DFT results

compound & space group & method & atomic volume [Å^3/atom] & experiment \\
\hline
Sr2Fe2O5 & Ima2 & r2SCAN+U & 13.6 & volume = 13.57 Å³/atom (diffraction) \\
Ir$_{2}$Si$_{3}$ & P2$_{1}$/m & r2SCAN meta-GGA & 14.5 & - \\
PdO$_{2}$ & Pnnm & r2SCAN meta-GGA & 10.4 & - \\
Cd$_{2}$Sn$_{2}$SbP$_{3}$ & C2 & r2SCAN+rVV10 & 27.3 & - \\
Na4CdTl3 & P-4m2 & r2SCAN meta-GGA & 25.4 & - \\
Li2MgNb4O8 & R-3m & r2SCAN meta-GGA & 10.7 & - \\
NdBN$_{3}$H$_{3}$ & P6$_{3}$/m & r2SCAN+rVV10 & 10.6 & - \\
Cu3Au-type MnPt$_{3}$ & - & r2SCAN meta-GGA & 14.9 & volume = 14.80 Å³/atom (diffraction) \\
La$_{2}$Pd$_{5}$GaO$_{2}$ & I4/mmm & r2SCAN meta-GGA & 17.8 & - \\
CaPtO$_{3}$ & P2$_{1}$/m & r2SCAN meta-GGA & 11.5 & CaPtO3 (Cmcm): volume = 11.40 Å³/atom (diffraction) \\
K$_{2}$MgHgCdTe$_{4}$ & I222 & r2SCAN+rVV10 & 34.5 & - \\
BaRh$_{2}$Sb$_{2}$ & I4/mmm & r2SCAN meta-GGA & 25.0 & - \\
La$_{3}$CCl$_{3}$ & I4$_{1}$32 & r2SCAN meta-GGA & 26.3 & - \\
PdScTe & Pnma & r2SCAN meta-GGA & 20.2 & - \\
Sc8Co7Rh & Pm-3m & DFT-LDA & 14.2 & - \\
LaNiP$_{2}$ & Pnma & r2SCAN meta-GGA & 18.7 & - \\
K$_{2}$Hg$_{2}$Cd$_{4}$TeSe$_{6}$ & P4$_{2}$nm & HSE06 hybrid DFT & 30.6 & - \\
BaCu$_{2}$O$_{4}$ & P4/mnc & HSE06+D3 & 15.2 & - \\
La$_{2}$Mg & I4/mmm & r2SCAN meta-GGA & 33.9 & - \\
CaTeO$_{3}$ & Pnma & r2SCAN meta-GGA & 15.1 & CaTeO3 (P-1): volume = 16.44 Å³/atom (250 K, diffraction) \\
Ta$_{10}$Sb$_{5}$As$_{2}$Te & Pm & r2SCAN+rVV10 & 20.1 & - \\
InGaMoO$_{6}$ & P321 & r2SCAN meta-GGA & 11.2 & - \\
Mn$_{3}$Fe$_{4}$Co$_{8}$Ge & Pm$\bar{3}$m & r2SCAN meta-GGA & 11.5 & - \\
HfI$_{2}$ & P6$_{3}$/mmc & HSE06+D3 & 28.1 & - \\